First-principles data

CHGNet 0.3.0 (machine-learned potential) predicts that MoP in P-6m2 has a volume of 14.6 Å³/atom. As measured, MoP (P-6m2) has a volume of 14.35 Å³/atom (diffraction). SevenNet-0+D3(BJ) (machine-learned potential) gives CdMg2ZnS3Se in Cm (-2.4% biaxial strain in the (001) plane) a volume of 22.7 Å³/atom. LDA gives ordered Hf0.5Ti0.5O2 in P-4m2 a lattice constant a of 3.441 Å, a lattice constant c of 5.063 Å, a density of 8.041 g/cm³ and a mean distance to the nearest neighbour of 1.967 Å. In the lab, Hf0.5Ti0.5O2 (Pbcn) shows a density of 7.21 g/cm³. GGA-PBEsol gives Be3MnAu3Cd in R3 a density of states within about 0.4 eV of the Fermi level of 0.349 states/eV per atom and a largest spin moment on one atom of 3.651 μB.